| formula | symmetry | expt. | theory | V/N [Å^3/atom] |
|---|---|---|---|---|
| AgGa$_2$Pd$_8$ | C2/m | - | r²SCAN | 15.2 |
| GaNi$_6$V$_3$ | P2$_1$/m | - | r²SCAN | 11.4 |
| MgTiFe4 | F-43m | - | r²SCAN | 13.6 |
| trigonal Ce(HPO<sub>3</sub>)<sub>2</sub> | P-3m1, no. 164 | volume = 14.28 Å³/atom (293 K, diffraction) | r²SCAN+rVV10 | 13.5 |
| Al$_3$CrV$_4$ | Pmmn | - | r²SCAN | 14.3 |
| Al$_4$Ni$_{15}$Si | P4/mmm | - | r²SCAN | 10.8 |
| BiCaCuS$_3$ | P2$_1$/m | - | r²SCAN | 22.3 |
| In$_4$NiYb | Cmcm | volume = 22.15 Å³/atom (diffraction) | r²SCAN | 21.9 |
| CaO$_6$RhSr$_2$ | Fm$\bar{3}$m | - | r²SCAN | 13.8 |
| Cu$_2$K$_2$S$_4$Ti | P4$_2$/mcm | - | r²SCAN | 21.9 |
| Ba6Zn2In | Immm | - | r²SCAN | 44.8 |
| Ag$_2$NiPd$_8$ | C2/m | - | r²SCAN | 15.1 |
| GeIn$_2$SnTe$_4$ | P2/m | - | r²SCAN+rVV10 | 29.3 |
| Li2MnSnO4 | I-4m2 | - | r²SCAN+U | 10.4 |
| Cu$_2$GeTe$_4$ | I$\bar{4}$2m | - | r²SCAN+rVV10 | 27.3 |
| Ru$_3$Sc$_2$Zr | P$\bar{3}$m1 | - | r²SCAN | 16.6 |
| TiAgIn | Cmcm | - | r²SCAN | 18.5 |
| Mn | Cmcm | Mn (I-43m): volume = 12.20 Å³/atom (diffraction) | r²SCAN | 14.7 |
| Ba$_2$Pt$_5$Si | I4mm | - | r²SCAN | 22.8 |
| Sr3Cu2In9 | Immm | - | r²SCAN | 25.6 |
| CrH$_6$K$_2$Na | Fm$\bar{3}$m | - | r²SCAN | 13.3 |
| HfTaC | P3m1 | - | r²SCAN | 14.9 |
| PScTeY | R3m | - | r²SCAN | 23.9 |
| BaRhZnIn | R3m | - | r²SCAN | 26.2 |